[DFT (PBE)] wurtzite AlN in P63mc, (10-10) surface, 10.7 Å film: CBM depth below vacuum = 2.87 eV [experiment: AlN (wurtzite, P63mc): electron affinity 1.9 eV (298 K)]
[DFT (r2SCAN)] NbNi3 in Pmmn, (100) surface, 6.3 Å film: near-Fermi-level density of states (DOS, window half-width ≈ 0.2 eV) = 0.466 states/eV per atom
[DFT (PBEsol)] CdPb3S2Se2 in I4/mmm (remark: doubtful: the cell and its end members may not have kept one structure): mixing energy relative to Pb₂SSe and Cd₂SSe in the P4/mmm structure = 23.16 meV atom⁻¹
[DFT (PBE)] double perovskite strontium aluminum tantalate in Fm3̄m, cubic: lattice constant a = 7.860 Å, theoretical density = 6.554 g/cc, mean distance to the closest neighbouring atom = 2.108 Å, mean interatomic distance between strontium and its 12 nearest neighbouring atoms = 2.779 Å [experiment: a = 7.795 Å (polycrystal)]
[WC] trigonal Hg₅MgCd₆S₆Te₆ in P31m, trigonal: computed band gap = 0.00 eV
[PBE+D3(BJ)] 3R-gallium selenide: lattice constant a = 3.781 Å, unit-cell parameter c = 23.81 Å [experiment: a = 3.755, c = 23.92 Å (γ)]
[DFT (PBE)] cobalt aluminide (CoAl), (110) thin film, ≈10 Å thick, Al → Ti substitution at the outermost Al sites: WF = 4.63 eV
[DFT (PBEsol)] A7 antimony, (0001) face, thickness t = 14.7 Å: mean distance to the closest neighbouring atom = 2.925 Å, slab thickness between the outermost nuclei = 12.63 Å, smallest interatomic separation = 2.924 Å